magnesium metagermanate (MgGeO3) in No. 155, under biaxial strain of -1.2% in the (0001) plane by DFT-HSE06 => calculated smallest direct gap 5.008 eV [observed: unstrained MgGeO3 (Pbca): optical gap = 5.68 eV (polycrystal, 295 K, diffuse reflectance)]
CsYCdSe3 in No. 63, under biaxial strain of +2% in the (010) plane by HSE06@PBE => calculated smallest direct gap 2.947 eV [observed: CsYCdSe3 (Cmcm): optical gap = 2.54 eV (for light along the 11.1 Å axis, at an unstated temperature, by optical absorption, on a single crystal)]
InGaAlN3 in No. 156 by DFT-r2SCAN => calculated smallest direct gap 0.853 eV
AuGaF4 in No. 65 by r²SCAN+D3(BJ) => calculated smallest direct gap 0.830 eV
hexagonal yttrium oxide in No. 164 by HSE03 => calculated smallest direct gap 5.647 eV [observed: Y2O3 (cubic, Ia-3): band gap = 5.6 eV]
Hf3ZrO8 in No. 25, uniaxial [010] strain of +3% by HSE06@PBE => calculated smallest direct gap 6.287 eV
rock-salt rubidium iodide in No. 225 by HSE06@PBE => calculated smallest direct gap 4.830 eV [observed: band gap = 6.1 eV (rocksalt)]
TaSbO5 in No. 12 by DFT-PBE => calculated smallest direct gap 1.860 eV